Within LDA (VWN), manganese ditelluride (P-3m1) is found to have a calculated band gap of 0.0 eV.

MoZnBa2O6 (Fm-3m) was studied in hybrid DFT (HSE06), where its calculated band gap equals 3.6 eV.

HfMg2O4 (C2/m) was studied in CAM-B3LYP, where its calculated band gap equals 8.7 eV.

Within M06-HF, WSnS4 (R3m) is found to have a calculated band gap of 4.4 eV.

LiNi5P (P4/mmm) (+3% [110] uniaxial strain) was studied in hybrid DFT (HSE06), where its calculated band gap equals 0.0 eV.

C4H10F4GeS2 (P2_1/c) was studied in vdW-DF3-opt1, where its calculated band gap equals 4.4 eV.

TiPt2CoGe2 (P-6m2) (at 3 GPa) was studied in DFT (r2SCAN), where its calculated band gap equals 0.0 eV.

Within HISS, V4O9 (Pnma) (+1.5% [010] uniaxial strain) (remark: doubtful) is found to have a calculated band gap of 1.9 eV.

Experimentally, In0.75Ga0.25P (P63mc) has a band gap of 1.6 eV (nanostructure, 10 K, photoluminescence assigned to band-to-band emission). Within DFT-LDA, ordered In0.75Ga0.25P (I-42m) (at the lattice parameters of In3GaAs4) is found to have a calculated band gap of 0.0 eV.

As measured, unstrained RbF (NaCl structure, Fm-3m) has a band gap of 10.3 eV. Within PBEsol+D3(BJ), B1 rubidium fluoride (+2% [001] uniaxial strain) is found to have a calculated band gap of 5.7 eV.

In2Au3PdCa2 (P3m1) (under biaxial strain of +2% in the (0001) plane) was studied in DFT (PBEsol), where its calculated band gap equals 0.0 eV.

Within HSE06+D3, Al3GaGe4Se4 (Pm) is found to have a calculated band gap of 1.3 eV.

Within PBEsol+D3, Pb3Si3N8 (P-6) (at the lattice parameters of Ge3Si3N8) is found to have a calculated band gap of 0.5 eV.

Pd2La2O7 (Fd-3m) was studied in hybrid DFT (HSE06), where its calculated band gap equals 2.1 eV.

Within DFT (PBEsol), InAl4P2Sb3 (Imm2) (+1.5% [001] uniaxial strain) is found to have a calculated band gap of 0.7 eV.

Hg2SnPb2Se5 (I4mm) was studied in DFT (PBEsol), where its calculated band gap equals 0.0 eV.